First-principles data

[HSE06 hybrid DFT] FrK2As (Fm-3m): electron band mass = 0.12 m0
[DFT (PBEsol)] Ag4CdHgSn2S4Se4 (P1): ΔE_mix vs. C2 Ag₂CdSnS₂Se₂ and C2 Ag₂HgSnS₂Se₂ = -0.027 meV/atom
[HSE06 hybrid DFT] (1 0 0)-oriented SnPb₂SSe₂ surface (Imm2, orthorhombic), slab thickness = 6.3 Å: valence band maximum below the vacuum level = 4.72 eV
[PBEsol+D3(BJ)] AuRb₄Br₃ (Cmmm, orthorhombic), neutral Au vacancy (VAu), 32-atom simulation cell: net spin magnetisation per cell = 0.997 μ_B, maximum spin magnetic moment on a single atom = 0.109 μ_B
[r2SCAN+SOC] CaScTiPt2 (I-4m2), (100) surface, 10.9 Å film: γ_surf = 1.41 J m-2
[HSE06 hybrid DFT] (1 1 0)-oriented Co₂Fe₃ surface (P4/mmm, tetragonal), slab thickness = 7.9 Å (remark: doubtful: it includes the strain energy of another functional's geometry): γ_surf = 2.59 J m-2
[HSE06 hybrid DFT] corundum-type In₂O₃ (R3̄c, rhombohedral): cell length a = 5.492 angstrom, unit-cell parameter c = 14.56 angstrom; vs measured: a = 5.483, c = 14.493 Å (powder XRD)
[HSE06 hybrid DFT] Sn₃Hg₂CdAg₆S₆Se₆ (P1, triclinic): calculated bandgap = 0.75 eV
[SevenNet-0 (machine-learned potential)] AgYS₂ (P2/m, monoclinic): formation energy = -1.33 eV atom⁻¹
[r2SCAN meta-GGA] Cu₂GeSTe₂ (Cm, monoclinic): density of states within about 0.4 eV of the Fermi energy = 0.297 states/eV per atom
[DFT-LDA] Sn5Ge3O8 (Pmm2), Pb substituting for Sn (site 4 of 5), 1 in 10 (remark: doubtful: it includes the strain energy of another functional's geometry): substitution energy = 0.44 eV
[HSE12s] Al₂SrBa₂As₄ (C2/m, monoclinic): calculated bandgap = 0.75 eV
[r2SCAN meta-GGA] Sr2Pd5P2 (P4/mmm), neutral B interstitial, 36-atom cell: density of states within about 0.4 eV of the Fermi energy = 0.305 states/eV per atom
[DFT-LDA] Pt4S4Se3Te (Pm), Sb substituting for S (site 3 of 4), 1 in 8 (remark: doubtful: it includes the strain energy of another functional's geometry): substitution energy = 0.55 eV
[optB86b-vdW] La2Rh2In3 (C2/m), Ga substituting for In (next to 2 In, 6 La and 4 Rh), 8.33% Ga: density of states within about 0.4 eV of the Fermi energy = 0.648 states/eV per atom
[MS-B86bl] (0 1 0)-oriented AlTi₂ surface (Pnma, orthorhombic), slab thickness = 9.0 Å (remark: doubtful: it includes the strain energy of another functional's geometry): γ_surf = 1.99 J m-2
[BEEF-vdW] sigma-Ni₂P₂O₇, neutral P vacancy (VP), 44-atom simulation cell (remark: not the ground state): net spin magnetisation per cell = 15 μ_B, maximum spin magnetic moment on a single atom = 1.650 μ_B
[v2-sregTM] (101̄0)-oriented BiCuYb surface (P6₃mc, hexagonal), slab thickness = 7.9 Å: E_vac − E_F = 4.08 eV
[optPBE-vdW] VCo9Al2 (P4/mmm), neutral Al-on-V antisite, 48-atom cell (remark: doubtful): density of states within about 0.4 eV of the Fermi energy = 1.416 states/eV per atom, degree of spin polarisation around E_F = -60.86 %, net spin magnetisation per cell = 39.23 μ_B, maximum spin magnetic moment on a single atom = 1.303 μ_B
[HSEsol] TaTiC (R3m, rhombohedral), neutral Ti antisite on the Ta site (TiTa) (site 1 of 2), 24-atom simulation cell: density of states within about 0.4 eV of the Fermi energy = 0.438 states/eV per atom
[r2SCAN+rVV10] Ni₃Mn (P6₃/mmc, hexagonal), Co on the Mn site (CoMn), 1 of 6 replaced: substitution energy = 0.57 eV
[r2SCAN meta-GGA] IrSn (Cmcm): cell length a = 3.999 angstrom, b-axis lattice constant = 6.911 angstrom, unit-cell parameter c = 5.641 angstrom, ρ = 13.25 g/cm^3, average nearest-neighbor distance = 2.703 angstrom, mean separation ⟨d⟩ between tin and its 6 closest neighbors = 2.703 angstrom
[HSE06 hybrid DFT] AgAuMgSr (R3m, rhombohedral), Hf on the Sr site (HfSr), 1 of 13 replaced: substitution energy = 2.01 eV
[DFT (PBEsol)] Mn5ZnGa2 (I4/mmm), (100) surface, 9.4 Å film (remark: doubtful): calculated bandgap = 0.00 eV